## NV₄ in Pm3̄m, No. 221, +1% isotropic strain within the (110) plane
HSE06 results
V/N: 11.5 Å3/atom

## CuNbO₃ in P2₁/c, No. 14, +1% isotropic strain within the (001) plane
GW (G0W0@r²SCAN) results
theoretical electronic band gap: 1.30 eV
lab value: unstrained CuNbO3 (C2/m): band gap = 2.0 eV

## CoRuSi in P4/nmm, No. 129
r²SCAN results
remark: doubtful
VRH shear modulus G: 85.94 GPa
E_Hill: 228.5 GPa
elastic modulus C11: 302.8 GPa
elastic modulus C12: 214.8 GPa
elastic modulus C13: 171.5 GPa
elastic modulus C33: 296.8 GPa

## CoSn in Pm3̄m, No. 221
r²SCAN+SOC results
total magnetic moment per atom: 0.50 μB per atom

## LaAu3As2 in C2/m
PET-OMAD-S (machine-learned potential) results
B0: 78 GPa

## O₁₂TaY₆ in R3̄, No. 148
PBEsol+SOC results
theoretical electronic band gap: 0.00 eV

## C₃H₃N₃S₃ in P1̄, No. 2, at 2 GPa
HSE06+D3(BJ) results
V/N: 12.0 Å3/atom
lab value: C3H3N3S3 (P-1) at ambient pressure: volume = 13.54 Å³/atom (173 K, diffraction)

## YScSe2O6F2 in Pm, +1.6% biaxial strain in the (010) plane, other dimensions held
HSE06+BSE results
binding energy E_bind of the lowest momentum-direct exciton: 1.315 eV
excitation energy of the lowest-lying bright excitonic state: 4.056 eV
real part of the complex refractive index at 589 nm with excitonic effects: 1.894

## Ge₂IrTa₂ in P4/mbm, No. 127
BEEF-vdW results
V/N: 16.3 Å3/atom

## Pb6S2SeTe3 in C2/m, +0.75% biaxial strain in the (001) plane
MN12-SX results
threshold energy for strong absorption (10 per micrometer): 2.019 eV
reflectance R at λ = 589 nm: 49.35 %
real part of the complex refractive index at 589 nm: 5.635
optical constant k at λ = 589 nm: 0.693
real part of the complex refractive index at 193 nm: 0.814
optical constant k at λ = 193 nm: 1.637

## Ni₂TaZn in P4/mmm, No. 123
MS2 results
electronic DOS in a window of about ±0.2 eV centered on the Fermi energy: 0.602 states/eV per atom

## MnPd₄Ti₃ in P4/mmm, No. 123
PBEsol results
V/N: 14.4 Å3/atom

## MgPbSe₃Zn in P3m1, No. 156
PBEsol results
V/N: 22.2 Å3/atom

## Fe₄MgTi in F4̄3m, No. 216
PBEsol results
remark: doubtful
elastic modulus C44: 105.2 GPa
largest local magnetic moment (spin contribution): 1.543 Bohr magnetons
magnetocrystalline anisotropy K per atom (K > 0 for an easy axis): 0.000 meV per atom
MCA energy density (+ easy axis, − easy plane): 0.000 MJ/m³
orbital magnetic moment μL of the most magnetic species: 0.035 Bohr magnetons
polycrystalline Poisson's ratio ν (Hill average): 0.264

## Mn₆S₄SeTe in Cm, No. 8
PET-OMat-S (machine-learned potential) results
remark: not the ground state
frequency of the lowest Γ-point optical mode (negative values denote imaginary frequencies): 32.52 cm⁻¹

## HgHfN2 in P3m1
r²SCAN+D3(BJ)-ATM results
electron effective mass m*: 0.14 m_e